First-principles data

| Compound | Space group | System | experimental value | Functional | Remark | Result |
|---|---|---|---|---|---|---|
| Ba4Ta2O9 | P63/m | -2.4% uniaxial strain along [1-100] | unstrained Ba4Ta2O9 (P63/m): volume 17.83 Å³/atom (diffraction) | GGA-PBEsol | - | mean atomic volume 17.4 Å^3/atom |
| Ag5Cu | P4/mmm | - | - | HSE | doubtful: it includes the strain energy of another functional's geometry | E_form 0.05 eV/atom |
| Fe5Pt4Ni | P4/mmm | +1.5% uniaxial strain along [001] | - | HSE12s | - | electronic density of states near the Fermi level (within about 0.2 eV) 0.400 states/eV per atom; spin polarisation in the vicinity of the Fermi level -46.50 %; largest local magnetic moment (spin contribution) 3.551 Bohr magnetons |
| CrPt2Cd | P4/mmm | +2.4% strain along the [110] axis, no transverse cell relaxation | - | GGA-PBEsol | - | net magnetization 0.00 μ_B/atom |
| NaK5P2 | P3m1 | - | - | PET-OMat-S (machine-learned potential) | without LO-TO splitting | highest Γ-point phonon frequency 187 1/cm |
| Al5InP2As4 | P3m1 | - | - | DD-RSH-CAM | - | calculated energy band gap 1.46 eV |
| C2N2O6S2 | C2/c | pressure: 3 GPa | - | r2SCAN+D3(BJ) | - | calculated minimum direct energy gap 4.128 eV |
| BeCd3S2Se2 | R3m | - | - | OFR2 | - | calculated minimum direct energy gap 0.965 eV |
| BaMgSbH | P4/nmm | - | - | SevenNet-0 (machine-learned potential) | - | Hill shear modulus 14.77 GPa; polycrystalline Young's modulus (Hill) 38.08 GPa; single-crystal elastic constant C11 73.25 GPa; single-crystal elastic constant C12 28.17 GPa; single-crystal elastic constant C13 25.94 GPa; single-crystal elastic constant C33 23.79 GPa |
| Ge3S2Te4 | P3m1 | pressure: 2 GPa | - | HSE | - | electronic density of states near the Fermi level (within about 0.2 eV) 0.461 states/eV per atom |
| TiCl2 | Fmm2 | -0.5% biaxial strain in the (010) plane | - | LDA | doubtful | mh* (harmonic average over directions) 0.859 m0 |
| Cd3Hg2S4Te | Imm2 | - | - | PET-OMat-S (machine-learned potential) | - | E_form -0.40 eV/atom |
| C6H6N4O2 | P-1 | - | - | HSE06+D3 | - | longest N bond length in the first coordination shell 1.333 angstrom |
| Pb2CuWO6 | C2/m | - | - | HSE | - | net magnetization 0.10 μ_B/atom |
| ZnInGaSe3Te | P1 | ordered P1 structure with 50% unlike-atom pairs | - | GGA-PBEsol | - | mean atomic volume 26.8 Å^3/atom |
| Rb2LiAsF6 | Fm-3m | - | - | r²SCAN | - | mean atomic volume 14.6 Å^3/atom |